DFT results

According to r²SCAN+rVV10, Nb2Ti3S2Se8 (space group P3m1) (fixed Nb2Sn3S2Se8 cell) has a theoretical band gap E_g of 0.00 eV. According to BEEF-vdW, Rb2NbBr6 (space group Fm-3m) has a theoretical band gap E_g of 0.00 eV. According to DFT-HSE06, iridium monoboride (space group Cmcm) (biaxially strained by -1.5% in the (010) plane) has a theoretical band gap E_g of 0.00 eV. At the DFT-HSE06 level, Ba2Cu4Sn3Bi (space group P-4m2) shows a theoretical band gap E_g of 0.00 eV. According to rVV10, argon (space group P63/mmc) (at 8 gigapascals) has a theoretical band gap E_g of 9.27 eV. In the lab, Ar (solid) at ambient pressure shows a band gap of 14.15 eV (20 K, from exciton series limit, vacuum ultraviolet reflectance). At the r²SCAN+D3(BJ) level, C5H4N2O3Se2 (space group P-1) (at 6 gigapascals) (remark: doubtful: the cell isn't fully relaxed) shows a theoretical band gap E_g of 1.81 eV. According to HISS, V3Se (space group I-42m) has a theoretical band gap E_g of 0.00 eV. According to DFT-HSE06, EuCu2Al (space group R-3m) has a theoretical band gap E_g of 0.00 eV. According to HISS, Mo4Ru6CoNi (space group Cm) ([001] axis strained by +1.5%, remaining dimensions unchanged) has a theoretical band gap E_g of 0.00 eV. According to r²SCANh, rhombohedral LaGaO3 (space group R-3c) has a theoretical band gap E_g of 5.35 eV. When LaGaO3 (orthorhombic perovskite, Pnma) is measured, the band gap is 4.4 eV. According to LDA (VWN), Hf5Te4 (space group I4/m) (under +4.5% shear between [001] and [100]) has a theoretical band gap E_g of 0.00 eV. At the DFT (LDA) level, ordered GaP0.6As0.4 (space group C2) shows a theoretical band gap E_g of 1.13 eV. In the lab, GaP0.6As0.4 (alloy, F-43m) shows a band gap of 2.1 eV (300 K).